NiAg<sub>2</sub>Al [F-43m] by EAM (force field) => cell volume per atom 15.9 A^3/atom
BaSr3O4 [Pm-3m] by DFT (PBEsol) => bulk modulus B<sub>0</sub> 88 GPa
ordered Hf<sub>0.5</sub>Zr<sub>1.5</sub>AlC [P3m1] by PET-OMat-S (machine-learned potential) => C<sub>44</sub> 83.61 GPa, ν<sub>H</sub> 0.214, polycrystalline P-wave velocity 6.095 km/s, S-wave velocity of the polycrystalline material 3.676 km/s, elastic-constant Debye temperature T<sub>D</sub> 468.6 K
MgZnSe2 [P3m1] by DFT (PBEsol) => elastic-constant Debye temperature T<sub>D</sub> 244.5 K
antifluorite rubidium sulphide, +1.6% equibiaxial strain in (001) by PBE0@PBE => computed lowest direct band-gap energy E<sub>dir</sub> 4.097 eV
LiPt [P-6m2] by DFT (PBE) => mean Fermi speed 8.673 10⁵ m/s
alpha-nickel monosulfide [P6<sub>3</sub>/mmc] by DFT (PBEsol) => cell volume per atom 12.7 A^3/atom [observed: volume 13.60 Å³/atom (diffraction)]
w-BN [P63mc] by PW91 => cell volume per atom 6.0 A^3/atom [observed: BN (F-43m): volume 5.91 Å³/atom (diffraction)]
ordered Zr<sub>0.5</sub>Ti<sub>0.5</sub>C [P4/mmm] by DFT (PBEsol) => polycrystalline P-wave velocity 8.967 km/s, S-wave velocity of the polycrystalline material 5.436 km/s, elastic-constant Debye temperature T<sub>D</sub> 793.9 K
HfVNb<sub>2</sub>N<sub>4</sub> [P-6m2] by DFT (r2SCAN) => bulk modulus B<sub>0</sub> 311 GPa
zinc-blende InP [F-43m] by PBEsol on HSE06 bands + spin-orbit coupling => electron mobility averaged over all directions at 300 K 3717 cm²/Vs, mean μ<sub>e</sub> in the strained plane at 300 K 3717 cm²/Vs, mobility of electrons along the normal to the strained plane at T = 300 K 3717 cm²/Vs, directionally averaged hole mobility at 300 K 169.5 cm²/Vs, μ<sub>h</sub> (strain-plane average, 300 K) 169.5 cm²/Vs, hole mobility μ<sub>h</sub> normal to the plane of strain at 300 K 169.5 cm²/Vs [observed: electron mobility 4600 cm²/(V s) (295 K), hole mobility 0.015 m²/(V s), or 150 cm²/(V s) (zincblende, 298 K)]
delafossite CuGaO2 [R-3m], at 20 GPa by HSEsol => computed electronic band gap 2.91 eV [observed: CuGaO2 (R-3m) at ambient pressure: band gap 2.55 eV (powder, optical absorption)]